First-principles data

Mg2SSe (space group No. 156) was studied in GGA-PBE, where its formation energy equals -1.33 eV/atom.
Sc4InN5 (space group Immm) (-1.2% uniaxial strain along [001]) was studied in DFT-LDA, where its effective mass of electrons equals 0.28 m_e.
Ti3V2CN4 (space group No. 160) was studied in PET-MAD-S 1.6 (machine-learned potential), where its isotropic shear modulus μ (Hill approximation) equals 150.9 GPa, its polycrystalline Young's modulus (Hill) equals 381.0 GPa, its C11 equals 456.1 GPa, its C12 equals 156.6 GPa, its C13 equals 192.5 GPa and its C33 equals 412.3 GPa.
the gallium aluminum nitride Ga2AlN3 (space group No. 156) (+0.8% [0001] uniaxial strain) was studied in DFT-LDA, where its calculated Eg (direct) equals 2.401 eV. In the lab, Ga2AlN3 (alloy, P63mc) shows a band gap of 4.09 eV (film, photoluminescence peak).
Within GGA-PBEsol, the sodium bismuth zirconium oxide NaBiZr2O6 (space group No. 146) ((10-10) biaxial strain, ε∥ = +2%, ε⊥ = 0) is found to have a ΔE vs. the undeformed cell of 8.059 meV/atom and a ⟨σ∥⟩ (tension positive) of 4.512 GPa.
MgLi intermetallic (space group No. 221) (constrained to the MgAg lattice) was studied in GGA-PBE, where its C44 equals 33.14 GPa, its Poisson's ratio νH in the Hill approximation equals 0.255, its isotropic aggregate VP equals 6.697 km s⁻¹, its polycrystalline transverse sound velocity equals 3.838 km s⁻¹ and its Debye characteristic temperature from elastic data equals 479.8 K.
Ta2O5 (tantala) (space group No. 65) was studied in GGA-PBEsol, where its longest O–neighbour distance in the first coordination sphere equals 2.195 Å.
Within MACE-MPA-0 (machine-learned potential), InGaAl2S6 (space group P-3m1) is found to have a formation energy of -0.70 eV/atom.
ZrHfN2 (space group Pmmn) was studied in WC, where its mean density of states in a window of roughly ±0.2 eV centred on EF equals 0.313 states/eV per atom.
Within PW91, a 2D form of hafnium vanadium selenide Hf2VSe6 is found to have a magnetic moment per atom of 0.13 μ_B/atom.
Within DFT-LDA, SiSSe (space group No. 156) is found to have an orientationally averaged effective hole mass (harmonic average) of 0.513 m_e, an isotropic shear modulus μ (Hill approximation) of 31.30 GPa, a polycrystalline Young's modulus (Hill) of 76.38 GPa, a C11 of 192.7 GPa and a C12 of 44.94 GPa.
A 2D form of ZnO (zinc(II) oxide) was studied in GGA-PBE, where its E_vac − E_CBM equals 3.61 eV.
Within GGA-PBEsol, Nb2BAs (space group P63/mmc) is found to have a mean density of states in a window of roughly ±0.2 eV centred on EF of 0.304 states/eV per atom.
VSnSe4 (space group P2/m) (+3.6% uniaxial strain along [001]) was studied in DFT-LDA, where its calculated band gap equals 0.00 eV.
A 2D form of PtPdSe2S2 (uniaxial ε = +0.5% along the shortest lattice translation) was studied in GGA-PBE, where its in-plane transverse strain equals -0.020 %.
SiSn (space group Fm-3m) was studied in MS2 (remark: doubtful: it includes the strain energy of another functional's geometry), where its energy difference ΔE with respect to the Cm phase equals 29.44 meV/atom.